{"compound": "CaMg2Bi2", "space_group": "P-3m1", "method": "r2SCAN+D4", "energy of formation [eV/atom]": -0.72}
{"compound": "HfPtSn", "space_group": "F-43m", "method": "BEEF-vdW, with its ensemble's spread", "energy of formation [eV/atom]": -0.87}
{"compound": "Ni3TeO6", "space_group": "R3", "method": "B3LYP", "energy of formation [eV/atom]": -1.26, "experiment": "formation enthalpy -1265 kJ/mol (powder, 298 K, transpiration vapour pressure)"}
{"compound": "lawrencite (FeCl2)", "method": "MACE-MPA-0 (a learned potential that was trained on PBE), at its own relaxed structure and not DFT's", "energy of formation [eV/atom]": -0.71, "experiment": "formation enthalpy -342.67 kJ/mol, or -1.1838 eV/atom (298 K)"}